Simulation summary

CuFeSe₂ (R3̄m, no. 166), started as C2/m by GGA-PBEsol → average volume per atom 16 Å³ per atom; vs experiment: CuFeSe2 (P-42c): volume = 21.12 Å³/atom (diffraction)
NbWCr₂N₂ (P4/nmm, no. 129), +1.5% biaxial strain in the (100) plane by DFT-LDA → average volume per atom 11 Å³ per atom
Pd2TeSe3 (P21), -1% uniaxial strain along [001] by PET-OMat-S (machine-learned potential) → average volume per atom 22 Å³ per atom
WMoGe₂Si₂ (Cm, no. 8), -3% biaxial strain in the (010) plane by GGA-PBE → average volume per atom 14 Å³ per atom
Ru5Pt (Pmmn), +1.5% biaxial strain in the (001) plane by r2SCAN meta-GGA → average volume per atom 14 Å³ per atom
MgGeN₂ (P3m1, no. 156), +1% biaxial strain in the (0001) plane by GGA-PBE → average volume per atom 13 Å³ per atom
Sc5AlN6 (C2/m) by PET-MAD-S 1.6+D3(BJ) (machine-learned potential) → average volume per atom 11 Å³ per atom
P4SeS5 (Cm), at 1 GPa by PBE+D3(BJ) → average volume per atom 18 Å³ per atom
A-type Lu2O3 (P-3m1) by LAK → average volume per atom 13 Å³ per atom; vs experiment: Lu2O3 (I213): volume = 13.94 Å³/atom (diffraction)
Sn3SiO8 (R-3) by GGA-PBEsol → average volume per atom 10 Å³ per atom
MnFeCo₃Pd₃ (P4mm, no. 99) by MACE-MPA-0 (machine-learned potential) → average volume per atom 13 Å³ per atom
TiWO₅ (I4mm, no. 107), at 8 GPa by GGA-PBE → average volume per atom 17 Å³ per atom